Computed values

HSE06 predicts that a germanium-for-tungsten substitution (GeW) in tetragonal barium tungstate (doped with 12.5% germanium) has a theoretical widest DOS gap near the Fermi level EF of 4.306 eV, a theoretical E_gap (HOMO-LUMO) of 0.000 eV, a total spin magnetic moment of the cell of 2 μB and a highest spin moment of any atom of 0.435 μB.
mTASK predicts that a gold-for-aluminum substitution (AuAl) in 2H delafossite silver aluminate (1-in-8 replacement) has a theoretical widest DOS gap near the Fermi level EF of 0.725 eV and a theoretical E_gap (HOMO-LUMO) of 0.000 eV. Measurements on undoped AgAlO2 (Pna21) find a band gap of 2.95 eV (powder).